Calculated properties

SiC (Pm, No. 6)
functional: GFN1-xTB (tight binding)
density of states within about 0.4 eV of the Fermi energy: 0.144 states/eV per atom

InGaZnO$_4$ (R3m, No. 160), (11-20) surface plane, 6.6 Å film
functional: DFT-PBEsol
E$_{surf}$: 1.09 J m-2

Pt$_3$NiSi$_4$ (Pm, No. 6), substitutional Al impurity at the Si site (next to 2 Ni and 4 Pt), 1 in 16
functional: DFT-PBEsol
density of states within about 0.4 eV of the Fermi energy: 0.270 states/eV per atom

Fe2SeTe (Pmmn), (100) surface, 7.8 Å film
functional: DFT-PBE
density of states within about 0.2 eV of the Fermi energy: 1.111 states/eV per atom
spin polarization near the Fermi level: -30.57 %
maximum atom-resolved spin moment: 1.379 Bohr magnetons

Ni$_2$B (I4/mcm, No. 140), (101) surface plane, 6.4 Å film
functional: DFT (r2SCAN)
work function: 4.89 eV

RhCuAl$_4$ (I422, No. 97), (100) surface plane, 8.9 Å film
functional: DFT-PBEsol
remark: doubtful
density of states within about 0.2 eV of the Fermi energy: 0.396 states/eV per atom

KPb (P4/mmm, No. 123)
functional: DFT (LDA)
density of states within about 0.4 eV of the Fermi energy: 0.727 states/eV per atom

ZrNi$_4$Zn (F-43m, No. 216), neutral vacancy on the Ni sublattice, 24-atom cell, from the pure elements
functional: PET-OMat-S (machine-learned potential)
E$_{form}$: 1.55 eV

BaZrTe$_6$ (Amm2, No. 38), nanosheet, 1 layer
functional: PBE+D3(BJ)
mean NN distance: 3.096 angstrom
thickness t measured between outermost atomic centres: 9.624 angstrom
cell parameter a: 4.308 angstrom
unit-cell parameter b: 4.353 angstrom

L12 LaPd$_3$ (Pm-3m, No. 221), (111) surface plane, 12.2 Å film
functional: DFT (LDA)
work function: 4.00 eV

Td-WTe$_2$, nanosheet, 1 layer
functional: rev-vdW-DF2
work function: 4.63 eV
observed: WTe2 (Pmn21): work function = 4.9 eV ((001) face, laser ARPES)

Mg3ZnO4 (Pm-3m)
functional: DFT-PBE
computed width of the largest electronic gap close to E$_F$: 2.146 eV
computed energy gap between occupied and unoccupied states: 2.146 eV